formula & symmetry & system & functional & remark & highest optical phonon frequency at Γ [cm^-1] & measured \\
\hline
Al2 In1 Sb3 & P3m1 & +0.5% [0001] uniaxial strain & SevenNet-l3i5 (machine-learned potential) & without LO-TO splitting & 267 & - \\
Br1 In1 & Cmcm & +1% [100] uniaxial strain & rev-vdW-DF2 & without LO-TO splitting & 96 & - \\
SrCaAsBr & P4/mmm & - & DFT-PBE & without LO-TO splitting & 168 & - \\
Cd1 Hg1 Mg1 O3 & Cmc2$_1$ & - & PET-OMat-S (machine-learned potential) & without LO-TO splitting & 528 & - \\
O1 Pb1 S1 & P4/nmm & - & DFT (LDA) & without LO-TO splitting & 536 & - \\
ordered Zn$_{0.5}$Cd$_{0.5}$Te & P-4m2 & biaxial ε$_∥$ = +2.4%, (001) plane & DFT (r2SCAN) & without LO-TO splitting & 161 & - \\
cinnabar-type HgO & - & +1.5% biaxial strain parallel to (0001), zero out-of-plane strain & MACE-MPA-0+D3(BJ) (machine-learned potential) & without LO-TO splitting & 559 & - \\
Pb2TiSnO6 & P4mm & - & DFT-PBEsol & without LO-TO splitting & 730 & - \\
CsSnI$_2$Br perovskite & P4/mmm & +0.75% [100] uniaxial strain & PET-MAD-S 1.6 (machine-learned potential) & without LO-TO splitting & 55 & - \\
ZnSiN2 & R3m & +1.2% biaxial strain in the (0001) plane & DFT-PBEsol & without LO-TO splitting & 986 & - \\
Bi1 K2 Nb1 O6 & Fm-3m & - & MACE-MPA-0 (machine-learned potential) & without LO-TO splitting & 746 & - \\
Ta1 Zn2 & Fd-3m & - & DFT-PBE & without LO-TO splitting & 330 & - \\
Ga2 N3 Y1 & P-3m1 & in the YSc$_2$N$_3$ lattice & PET-MAD-S 1.6+D3(BJ) (machine-learned potential) & without LO-TO splitting & 592 & - \\
Ge1 Pd1 Ti1 & P4/nmm & - & PET-OMAD-S (machine-learned potential) & without LO-TO splitting & 333 & - \\
Al2 Au2 Th1 & P4/nmm & biaxial ε$_∥$ = -0.75%, (110) plane & DFT (r2SCAN) & without LO-TO splitting & 343 & - \\
ordered Hf$_{0.25}$Ti$_{0.75}$O$_2$ & P-42m & in the HfZr$_3$O$_8$ lattice & DFT (r2SCAN) & without LO-TO splitting & 714 & - \\
Ge3 La1 & Pm-3m & - & MACE-MPA-0 (machine-learned potential) & without LO-TO splitting & 171 & - \\
ordered Hg$_{0.25}$Zn$_{0.75}$S & P-4m2 & biaxial ε$_∥$ = +2.4%, (001) plane & DFT-PBEsol & without LO-TO splitting & 306 & - \\
wurtzite InSb & P6$_3$mc & biaxial ε$_∥$ = +1.6%, (0001) plane & DFT (r2SCAN) & without LO-TO splitting & 169 & unstrained InSb (zincblende, F-43m): highest zone-centre phonon = 179.6 cm⁻¹ (300 K, polarized micro-Raman) \\
Nb1 P1 & P-6m2 & - & PET-MAD-S 1.6 (machine-learned potential) & without LO-TO splitting & 353 & Nb1 P1 (non-centrosymmetric body-centred tetragonal (NbAs type), I41md): highest zone-centre phonon = 389.2 cm⁻¹ (single crystal, 300 K, polarized micro-Raman) \\
CuAu-ordered Ga$_{0.5}$Al$_{0.5}$As & P-4m2 & - & PET-MAD-S 1.6 (machine-learned potential) & without LO-TO splitting & 368 & - \\
ordered Cd$_{0.5}$Zn$_{0.5}$Cl$_2$ & - & two-dimensional (2D) nanosheet & PET-OMat-S (machine-learned potential) & without LO-TO splitting & 239 & - \\
Al2 Cu1 Ir1 & Cmmm & - & DFT (LDA) & without LO-TO splitting & 416 & - \\
Co2 Li1 Tl1 & P6$_3$/mmc & - & SevenNet-l3i5 (machine-learned potential) & without LO-TO splitting & 324 & - \\